[GFN1-xTB (tight binding)] Ga5AlAs6 [Cm]: cell volume per atom = 23.6 Å³/atom
[PET-OMat-S (machine-learned potential)] Hf6O [P-31c], -1% biaxial strain in the (0001) plane: energy relative to the unstrained structure = 3.006 meV/atom, mean biaxial stress (tension positive) = -2.495 GPa
[LDA] Ge2AsScO5 [P3m1]: density of states within about 0.2 eV of the Fermi energy = 0.295 states/eV per atom
[PBE] ordered Cd0.5Zn0.5Te [P-4m2, tetragonal], -1% biaxial strain parallel to (001): lowest q = 0 optical phonon frequency ν_opt (minus sign if imaginary) = 45.84 1/cm
[HSE03] 4H-SiC, initial structure: P63mc, variant 1: calculated band gap = 2.97 eV [expt.: band gap 3.26 eV (4H polytype)]
[PBE] Cu5NiSn2 [Pmm2], -0.8% uniaxial strain along [010]: maximum first-shell Sn–neighbour separation r_max = 2.816 angstrom, average transverse strain = 0.260 %
[PBE] CuBiTe2 [R3m, rhombohedral], pressurized to 1 GPa: density of states within about 0.2 eV of the Fermi energy = 0.346 states/eV per atom
[PBE] PbSnO2S [P4/mmm, tetragonal] (remark: doubtful): density of states within about 0.2 eV of the Fermi energy = 0.083 states/eV per atom
[r2SCAN] Ni2Cu3Al3 [C2/m, monoclinic], -1.5% biaxial strain parallel to (010): a-axis lattice constant = 8.430 angstrom, b lattice parameter = 3.998 angstrom, theoretical density = 6.736 g/cc, mean NN distance = 2.392 angstrom, minimum first-shell coordination distance d_min of Ni = 2.379 angstrom
[r2SCAN+D4] CdI2 [P42/nmc] (remark: doubtful): m_h* (harmonic average over directions) = 0.755 m0
[revPBE] ordered Ga0.5Al0.5N [P4/mmm, tetragonal], +1.6% biaxial strain parallel to (001): calculated minimum direct band gap = 1.976 eV
[PBEsol] ordered Mg0.25Cd0.25Zn0.5O [Cm, monoclinic]: cell volume per atom = 12.9 Å³/atom
[CHGNet 0.3.0 (machine-learned potential)] Dy2O2Te [I4/mmm, tetragonal], +0.75% biaxial strain parallel to (001): cell volume per atom = 19.4 Å³/atom [expt.: unstrained Dy2O2Te (I4/mmm): volume 19.09 Å³/atom (diffraction)]
[SevenNet-0 (machine-learned potential)] ordered Ta0.5Nb0.5C [P4/mmm, tetragonal]: modulus of rigidity (Hill average) = 133.9 GPa, modulus of elasticity (Hill average) = 350.8 GPa, second-order elastic constant C11 = 474.3 GPa, second-order elastic constant C12 = 290.0 GPa, second-order elastic constant C13 = 156.3 GPa, second-order elastic constant C33 = 612.3 GPa
[PBE] Zr3Ti4N7 [Immm], -3% biaxial strain in the (100) plane: maximum first-shell Ti–neighbour separation r_max = 2.198 angstrom, (100) out-of-plane strain = 1.994 %
[PBEsol] PbSi2Ge3 [Cm], on the lattice of SnSi2Ge3: density of states within about 0.4 eV of the Fermi energy = 0.095 states/eV per atom